Computed values

Task: estimate the GGA-PBEsol result for gallium aluminum phosphide (Ga2Al5P7) [R3m] (under uniaxial strain of -2% in the [11-20] direction).
Answer: computed lowest direct bandgap 1.936 eV

Task: estimate the r²SCAN+rVV10 result for NaBa4Ta3O12 [Im-3m] (+4.5% shear strain between [110] and [001]).
Answer: computed lowest direct bandgap 3.354 eV

Task: estimate the TASK result for calcium bismuth tin oxide (CaBi2SnO6) [P-6m2].
Answer: computed lowest direct bandgap 2.015 eV

Q: What does HSE06+D3 give for GeI3 [R-3] (ε_biax = -1.5% in the (10-10) plane)?
A: The computed lowest direct bandgap is 2.954 eV, the elastic strain energy is 0.780 meV atom⁻¹ and the average in-plane stress (tensile positive) is -0.163 GPa.

Task: estimate the HSE12s result for potassium copper arsenide (K5CuAs2) [R-3m].
Answer: computed lowest direct bandgap 1.410 eV

Q: What does PBEsol+SOC give for double perovskite Ba2ZnUO6?
A: The computed lowest direct bandgap is 1.376 eV.

Experiment gives BN (hexagonal (layered), P63/mmc) a smallest direct gap of 6.42 eV (film, 300 K, photocurrent excitation spectroscopy).
Task: estimate the B3LYP result for rhombohedral boron nitride (under 6 GPa).
Answer: computed lowest direct bandgap 6.542 eV

Q: What does r²SCAN+rVV10 give for HfSnO4 [Pmn21]?
A: The computed lowest direct bandgap is 3.098 eV.

In the lab, unstrained SnO2 (rutile, P42/mnm) shows a band gap of 3.7 eV (0 K).
Task: estimate the B3LYP result for rutile SnO2 [P42/mnm] (+1.5% biaxial strain in the (100) plane).
Answer: computed lowest direct bandgap 2.998 eV

Q: What does LAK give for In2AlB2N5 [R3m]?
A: The computed lowest direct bandgap is 1.216 eV.

Task: estimate the GGA-PBEsol result for ordered Mg0.5Cd0.5S [P-4m2].
Answer: computed lowest direct bandgap 1.899 eV

Task: estimate the HSE result for ordered MgGeSb1.5P0.5 [C2].
Answer: computed lowest direct bandgap 1.168 eV and harmonic mean of the directional hole effective masses 0.175 m_e